DFT results

Formula & Space group & Case & Method & Atomic volume [A^3/atom] & measured \\
\hline
Nb$_2$SrBa$_3$O$_9$ & #164 & +2% uniaxial strain along [0001] & PBEsol & 15.6 & unstrained Nb2SrBa3O9 (P63/mmc): volume 16.33 Å³/atom (diffraction) \\
L10 ZnNi & - & -1% uniaxial strain along [110] & PBE & 12.1 & unstrained ZnNi (P4/mmm): volume 12.19 Å³/atom (diffraction) \\